compound, space group, functional, result, experiment
WAl5, R-3c, r2SCAN meta-GGA, "electrons per atom (filled shells, W 5d) 5.5; band centre from the Fermi level (filled shells, W 5d) -2.60 eV; electrons per atom (filled shells, Al 3p) 2.1; band centre from the Fermi level (filled shells, Al 3p) -4.75 eV", -
VTiRbS4, "Cm, #8", r2SCAN shifted to the HSE06 gap, theoretical onset above band gap 0.01 eV; onset of direct absorption at 10 per μm 1.16 eV; direct absorption at 589 nm 29 per μm; efficiency of an ideal solar cell 0.5 μm thick by direct absorption 33.1 %, -
Rb2NaZn2H5C4O14, "P21/c, #14", r2SCAN+rVV10, volume 11 Å³ per atom, volume 11.19 Å³/atom (diffraction)
Zn3ScLa2, "P63/mmc, #194", r2SCAN meta-GGA, resistivity times mean free path along worst axis 22.4 ×10⁻¹⁶ Ω m², -
cobaltous thiocyanate (Co(SCN)2), "C2/m, #12", r2SCAN+rVV10, mean electron effective mass 6.10 electron masses, -
Ag2SiSe3, "Cc, #9", r2SCAN+rVV10, bulk modulus 41 GPa, -
SrInSn3, Pnma, r2SCAN meta-GGA, "electrons per atom (filled shells, Sn 5p) 2.8; band centre from the Fermi level (filled shells, Sn 5p) -2.88 eV", -
Pd4BiAs3, Imm2, r2SCAN meta-GGA, volume 18 Å³ per atom, -
CaRh4Sb2, P42/mnm, r2SCAN meta-GGA, interband ε2 (3 eV) 11; interband ε2 (5 eV) 5.6, -
NiCuAu4, C2/m, r2SCAN meta-GGA, site moments (Ni) 0.66 μB, -
trimagnesium diantimonide (Mg3Sb2), "C2/m, #12", r2SCAN+rVV10, electron density of states mass 0.78 m_e; effective density of conduction states at 300 K 1.7e+19 per cm³; distance to the next conduction band 0.26 eV; hole mass 0.40 m_e; hole density of states mass 1.1 m_e; effective density of valence states at 300 K 3e+19 per cm³, Mg3Sb2 (P-3m1): hole mass 0.57 m_e (approximate)
AlIrSrSi2, "I-4m2, #119", r2SCAN meta-GGA, reflectance (450 nm) 47 %; reflectance (550 nm) 48 %; reflectance (633 nm) 51 %; reflectance (650 nm) 50 %, -